Calculated properties

According to r2SCAN, ThCu3 (Pmmn) has an E_form of -0.1 eV per atom. At the r2SCAN level, Ho3Ru2Ge3 (Cmcm) shows an atomic volume of 20 Å3/atom. According to r2SCAN, delafossite silver aluminum oxide (R-3m) has an E_form of -2.2 eV per atom. According to r2SCAN, Sr2Au3Sb (Fmmm) has a net spin moment of 0.0 μB/atom. At the r2SCAN, of the electrons alone, at long wavelengths level, actinium(III) oxide (P-3m1) shows a refraction index of 2.046 and a birefringence δ of 0.011. According to r2SCAN, CuIn3As2Se2 (P-4m2) has a density ρ of 5.60 g/cc, a ΔE vs. competing phases of 9 meV per atom, an atomization energy per atom of 3.20 eV per atom and a N(E_F) of 0.00 per eV per atom. According to r2SCAN, an OsSi15C16(010) slab (Cm) has a surface energy per unit area of 2.6 J m⁻². According to r2SCAN, spinel Cu2GeO4 (I41/amd) has an atomic volume of 11 Å3/atom. At the DD-RSH-CAM with spin-orbit coupling level, digallium triselenide (P2_1/m) shows a calculated VBM–CBM gap of 2.3 eV. When Ga2Se3 (β, Cc) is measured, the band gap is 2.04 eV (77 K, indirect, electroabsorption). According to HSE06, vanadyl arsenate (P2_1/c) has a calculated lowest direct bandgap of 4.00 eV. According to r2SCAN, Fe6CoIn (P4/mmm) has an atomic volume of 13 Å3/atom. According to HSE06, orthorhombic antimony triselenide has a calculated VBM–CBM gap of 1.4 eV. Experiment gives it a band gap of 1.2 eV (300 K). At the r2SCAN, against HSE06's band edges level, Ag in an interstitial position (Ag_i) in y-yttrium pyrosilicate shows a depth of the donor charge transition level from the CBM of 1.90 eV, an energy of the defect's acceptor level (E_VBM = 0) of 5.17 eV and an energy separation between the deepest defect level and the nearest band edge of 1.90 eV. According to r2SCAN, WMn2B4 (Immm) has an E_form of -0.4 eV per atom. At the r2SCAN+rVV10 level, Ba3Zn3(TeO6)(PO4)2 (P321) shows an atomic volume of 14 Å3/atom. Experiment gives Ba3Zn3(TeO6)(PO4)2 (P321) a volume of 14.28 Å³/atom (293 K, diffraction). According to r2SCAN, a dilute Si solute in La27Ir17Si (P1) has a dopant solution energy of -0.97 eV, a dopant ΔH_sol at saturation of 0.72 eV, a ΔV per solute atom of 3.5 Å3 and a binding energy of the impurity-vacancy pair of -0.18 eV.